DFT results

monoclinic InGaS2Se (Cm, no. 8), biaxially strained by +2.25% in the (001) plane, cell otherwise fixed by PBEsol => softest optical mode frequency at q = 0 (negative if unstable) 30.64 1/cm
tetragonal Ca3PtO4 (I4/mmm, no. 139) by LDA => theoretical E_g^dir 2.615 eV
LaTaO4 (Cmc21), +1% uniaxial strain along [010] by r2SCAN => softest optical mode frequency at q = 0 (negative if unstable) 54.91 1/cm, relative permittivity ε_r (electronic contribution, averaged over directions) 4.682, n_∞ (orientational average) 2.164; vs lab value: unstrained LaTaO4 (monoclinic P21/c): electronic permittivity 4.63 (ceramic, 300 K, infrared reflectivity fit)
rhombohedral Zr2AlN (R-3m, no. 166) by PBEsol => phonon resistivity ρ_ph perpendicular to c at T = 300 K 26.84 μΩ-cm, phonon contribution to the c-axis resistivity at 300 K 28.32 μΩ-cm, electron-phonon coupling constant λ 0.391, 300 K electron mean free path 7.162 nm
trigonal Mg3HgZn2Te6 (P3m1, no. 156) by HSE06 => mean atomic volume 32.4 Å^3/atom
K6Cu2IBr3 (C2) by PBEsol => bulk modulus B_0 12 GPa
orthorhombic ordered In0.8Al0.2P0.2As0.8 (Imm2, no. 44) by r²SCAN+D4 => formation energy from the elements -0.41 eV/atom
cubic Ca7MgSi4 (P-43m, no. 215) by PBEsol => VRH shear modulus G 24.21 GPa, Hill-averaged Young's modulus 60.44 GPa, ω_max(Γ) of the simulation cell 253.9 1/cm, Mg2Si–Ca2Si mixing energy (Fm-3m endmembers as reference) 11.76 meV atom⁻¹, ν_VRH 0.248, polycrystalline longitudinal sound velocity 5.991 km/s
hexagonal HfTa2V3N6 (P-6m2, no. 187) by r2SCAN => phonon resistivity ρ_ph perpendicular to c at T = 300 K 27.84 μΩ-cm, electron-phonon coupling constant λ 0.257, 300 K electron mean free path 6.543 nm
cubic InPd2Cu (Fm-3m, no. 225) by r2SCAN (remark: without LO-TO splitting) => highest Γ-point phonon frequency 186 1/cm
trigonal Sc3Zn2Ga (P-3m1, no. 164), (0001)-plane biaxial strain: +1.6% by HSE06 => mean atomic volume 19.3 Å^3/atom
tetragonal SrPd2SnP (I4mm, no. 107) by PBEsol (remark: without LO-TO splitting) => highest Γ-point phonon frequency 259 1/cm
beta-Si3N4, biaxially strained by +1.5% in the (0001) plane, cell otherwise fixed by r2SCAN => total energy per atom referenced to zero strain 9.034 meV atom⁻¹, average of the two in-plane principal stresses (tension taken as positive) 9.027 GPa
cubic Zn4OTe3 (P-43m, no. 215), (001)-plane biaxial strain: +3% by PET-OMAD-S (machine-learned potential) => total energy per atom referenced to zero strain 9.868 meV atom⁻¹, average of the two in-plane principal stresses (tension taken as positive) 2.225 GPa
orthorhombic Na2Se (Fdd2, no. 43) by HSE06 => theoretical E_g^dir 2.550 eV
cubic Ta2CrCu (Fm-3m, no. 225) by LDA => mean atomic volume 14.3 Å^3/atom
CuAu-ordered CuAlSe2, uniaxial [110] strain of -0.8% by rVV10 => total energy per atom referenced to zero strain 0.100 meV atom⁻¹, uniaxial stress (+ tensile, − compressive) -0.184 GPa
rhombohedral ordered Sc0.4In0.4Al0.2N (R3m, no. 160), under 2 GPa by r²SCAN+D3(BJ)-ATM => relative permittivity ε_r (electronic contribution, averaged over directions) 7.591, n_∞ (orientational average) 2.755, Δn (n_e − n_o) -0.029
tetragonal LiFe2SiP (I4mm, no. 107) by r²SCAN+rVV10 => average DOS within approximately ±0.2 eV of the Fermi level 0.491 states/eV per atom
Ca2MgO3 (P-3m1) by PBEsol => reciprocal of the direction-averaged inverse hole effective mass 0.891 m₀, VRH shear modulus G 80.78 GPa, Hill-averaged Young's modulus 199.4 GPa, c11 225.4 GPa, c12 78.96 GPa
orthorhombic CoB2 (Pmmn, no. 59) by HSE06 => theoretical band gap 0.00 eV
KRb2InF4 (Pm) by LC-ωPBE => theoretical band gap 8.66 eV
BeCdGe2As4 (I-4), -1% uniaxial strain along [001] by r2SCAN => total energy per atom referenced to zero strain 0.523 meV atom⁻¹, uniaxial stress (+ tensile, − compressive) -0.750 GPa
SbSO3F (P21/m) by r2SCAN (remark: without LO-TO splitting) => highest Γ-point phonon frequency 977 1/cm